First-principles data

* InVO3 (#148): PET-OMat-S (machine-learned potential) polycrystalline shear modulus in the Voigt-Reuss-Hill approximation 10.49 GPa, modulus of elasticity (Hill average) 25.97 GPa, elastic constant C11 37.91 GPa, elastic constant C12 6.55 GPa, elastic constant C13 6.50 GPa, elastic constant C33 34.02 GPa
* GaAl5N6 (#157): PBEsol polycrystalline shear modulus in the Voigt-Reuss-Hill approximation 117.5 GPa, modulus of elasticity (Hill average) 294.8 GPa, elastic constant C11 374.2 GPa, elastic constant C12 135.4 GPa
* Cd3ZnTeS3 (#160): PET-MAD-S 1.6+D3(BJ) (machine-learned potential) polycrystalline shear modulus in the Voigt-Reuss-Hill approximation 18.15 GPa, modulus of elasticity (Hill average) 49.35 GPa, highest phonon frequency at q = 0 for the cell used in the calculation 283.1 cm-1, mixing enthalpy with respect to P-43m Cd3ZnTe4 and P-43m Cd3ZnS4 34.81 meV atom⁻¹, Voigt-Reuss-Hill Poisson ratio ν_VRH 0.359, longitudinal wave velocity of the polycrystalline aggregate 4.031 km/s
* RbLaCl4 (#166): PBE+D3(BJ) polycrystalline shear modulus in the Voigt-Reuss-Hill approximation 10.13 GPa, modulus of elasticity (Hill average) 26.88 GPa, elastic constant C11 42.35 GPa, elastic constant C12 24.38 GPa, elastic constant C13 18.77 GPa
* KNaTaNbO6 (#47): PBEsol polycrystalline shear modulus in the Voigt-Reuss-Hill approximation 115.8 GPa, modulus of elasticity (Hill average) 291.0 GPa, highest phonon frequency at q = 0 for the cell used in the calculation 893.5 cm-1, Voigt-Reuss-Hill Poisson ratio ν_VRH 0.256, longitudinal wave velocity of the polycrystalline aggregate 7.840 km/s, S-wave velocity of the polycrystalline material 4.491 km/s
* Li4In3GaSe8 (#160): MACE-MPA-0+D3(BJ) (machine-learned potential) polycrystalline shear modulus in the Voigt-Reuss-Hill approximation 13.67 GPa, modulus of elasticity (Hill average) 36.55 GPa, elastic constant C11 63.76 GPa, elastic constant C12 32.03 GPa, elastic constant C13 21.05 GPa, elastic constant C33 61.41 GPa
* Mg6S4TeSe (P3): PET-MAD-S 1.6 (machine-learned potential) polycrystalline shear modulus in the Voigt-Reuss-Hill approximation 18.53 GPa, modulus of elasticity (Hill average) 49.61 GPa, highest phonon frequency at q = 0 for the cell used in the calculation 352.8 cm-1, mixing enthalpy with respect to P31m Mg3S2Se and P31m Mg3S2Te -0.493 meV atom⁻¹
* ordered Sn0.2Si0.8C (#160): PET-OMat-S (machine-learned potential) polycrystalline shear modulus in the Voigt-Reuss-Hill approximation 155.2 GPa, modulus of elasticity (Hill average) 361.2 GPa, elastic constant C11 391.6 GPa, elastic constant C12 86.06 GPa, elastic constant C13 43.68 GPa, elastic constant C33 481.7 GPa
* Ti3Hf2C2N3 (#160): PET-MAD-S 1.6 (machine-learned potential) polycrystalline shear modulus in the Voigt-Reuss-Hill approximation 170.9 GPa, modulus of elasticity (Hill average) 415.3 GPa, elastic constant C11 467.4 GPa, elastic constant C12 133.7 GPa, elastic constant C13 139.1 GPa, elastic constant C33 430.6 GPa
* Al2NP (#160): PET-OMAD-S (machine-learned potential) polycrystalline shear modulus in the Voigt-Reuss-Hill approximation 58.16 GPa, modulus of elasticity (Hill average) 149.3 GPa, elastic constant C11 186.7 GPa, elastic constant C12 69.47 GPa, elastic constant C13 65.43 GPa, elastic constant C33 270.8 GPa
* TaNb2V2N5 (#156): PET-MAD-S 1.6 (machine-learned potential) polycrystalline shear modulus in the Voigt-Reuss-Hill approximation 228.8 GPa, modulus of elasticity (Hill average) 539.3 GPa, elastic constant C11 556.0 GPa, elastic constant C12 131.0 GPa, elastic constant C13 100.3 GPa, elastic constant C33 756.4 GPa
* Si2N2O (disilicon dinitride oxide) (#36): PBEsol polycrystalline shear modulus in the Voigt-Reuss-Hill approximation 92.72 GPa, modulus of elasticity (Hill average) 223.0 GPa, Voigt-Reuss-Hill Poisson ratio ν_VRH 0.202, longitudinal wave velocity of the polycrystalline aggregate 9.457 km/s, S-wave velocity of the polycrystalline material 5.777 km/s, Debye temperature Θ_D from the average sound velocity 830.1 K; vs measured: shear modulus 92 GPa (ceramic, hot-pressed), Young's modulus 220 GPa (ceramic, hot-pressed), Poisson's ratio 0.2 (polycrystal, 100% dense, ultrasonic pulse-echo overlap and resonance)